DFT results

We ran HSE06 on a Ge-on-Mo substitution in MoLa2O6 in I4_1/acd (substitution level 1/4) and found that its calculated widest band gap in the vicinity of the Fermi level is 2.628 eV, its calculated energy separation between the highest filled and lowest empty states is 1.263 eV, its cell spin magnetic moment is 2 μB and its maximum spin magnetic moment on a single atom is 0.439 μB. Experiment gives MoLa2O6 (I41/acd) an optical gap of 3.65 eV (at an unstated temperature, by reflection spectroscopy, on a powder). When a freestanding sheet of GeSSe is calculated with LDA (remark: doubtful), the IP is 4.7 eV. We ran HISS on Au in Fm-3m and found that its near-Fermi-level density of states (DOS, window half-width ≈ 0.4 eV) is 0.232 states/eV per atom. We ran HSE06 on Pb2Sr2NaB3N6 in Fmmm and found that its calculated electronic band gap is 1.4 eV. When Ti3Mn8Al in P3m1 is calculated with MS-B86bl, the near-Fermi-level density of states (DOS, window half-width ≈ 0.4 eV) is 1.075 states/eV per atom. We ran r2SCAN on a (110)-oriented surface of Ru4NbY3 in P4/mmm (thickness t = 6.9 Å) and found that its vacuum work function is 3.9 eV. We ran SG4 on the (100) surface of YbAu2Si2 in I4/mmm (6.4 Å film) (remark: doubtful) and found that its near-Fermi-level density of states (DOS, window half-width ≈ 0.2 eV) is 0.428 states/eV per atom. When Sr3CoC3N3 in P63/m is calculated with HSE06, the volume is 18 A^3/atom. When a neutral Te vacancy in Pt3TeS3Se2 in P3m1 (36-atom cell) is calculated with r2SCAN+rVV10, the near-Fermi-level density of states (DOS, window half-width ≈ 0.4 eV) is 0.207 states/eV per atom. We ran optPBE-vdW on neutral antisite Au on the Bi sublattice in Bi2AuK5 in R-3m (calculated in a cell of 32 atoms) (remark: doubtful: the moment doesn't fit the electron count, so bands are partly filled on this k-mesh) and found that its calculated energy separation between the highest filled and lowest empty states is 0.000 eV. We ran HISS on a (001)-cut slab of Nb2Ta8Zr (slab thickness of about 7 Å, indexed in the ordered cell, Ta atoms nearest the surface replaced with W) and found that its near-Fermi-level density of states (DOS, window half-width ≈ 0.2 eV) is 0.724 states/eV per atom. When a neutral vacant Mn site in Cr2MnSe4 in P-1 (calculated in a cell of 28 atoms) is calculated with optPBE-vdW (remark: doubtful: the moment doesn't fit the electron count, so bands are partly filled on this k-mesh), the cell spin magnetic moment is 3.36 μB and the maximum spin magnetic moment on a single atom is 3.823 μB. We ran r2SCAN on Al6CuPt3 in P3m1 and found that its calculated electronic band gap is 0.0 eV. We ran BLYP on Al3NiCa3Si2 in P-62m (remark: doubtful: it includes the strain energy of another functional's geometry) and found that its ΔHf is -0.5 eV atom⁻¹. When Si substituting for Ge (site 1 of 3) in Pt2Ni12Ge7 in P-6 (1 in 14) is calculated with r2SCAN, the a-axis length is 10.04 Å, the c is 2.928 Å, the mean distance between the dopant and its 9 nearest neighbours is 2.392 Å and the atomic volume change ΔΩ/Ω0 is -0.490 %. We ran PET-OMat-S (machine-learned potential) on a (100)-oriented surface of CoYSi in P4/nmm (thickness t = 3.9 Å) and found that its E_surf is 1.5 J m-2. We ran SevenNet-l3i5 (machine-learned potential) on Ga2Sc4O in I4/mmm and found that its incompressibility is 87 GPa. When Al8As3PSb4 in C2 is calculated with rSCAN (remark: doubtful: it includes the strain energy of another functional's geometry), the ΔHf is -0.4 eV atom⁻¹. We ran PBEsol+U on a Ga-on-Ni substitution in wolframite-type nickel(II) molybdate (substitution level 1/4) (remark: not the ground state) and found that its cell spin magnetic moment is 7 μB and its maximum spin magnetic moment on a single atom is 1.795 μB. When Ti2Zr2As4TeSe3 in C2 is calculated with N12 (remark: doubtful: it includes the strain energy of another functional's geometry), the ΔHf is -0.9 eV atom⁻¹. We ran SevenNet-l3i5 (machine-learned potential) on Bi2ZnSc6 in P-62m and found that its incompressibility is 59 GPa. We ran r2SCAN+SOC on the (0001) surface of Au2Sb in P63/mmc (4.3 Å film) and found that its calculated electronic band gap is 0.0 eV. We ran PBEsol on a neutral vacant Mg site in InPt2Mg in I4/mmm (calculated in a cell of 32 atoms) and found that its near-Fermi-level density of states (DOS, window half-width ≈ 0.4 eV) is 0.265 states/eV per atom. When Nb5Ta4Ti in P4/mmm is calculated with r2SCAN, the ΔHf is 0.0 eV atom⁻¹.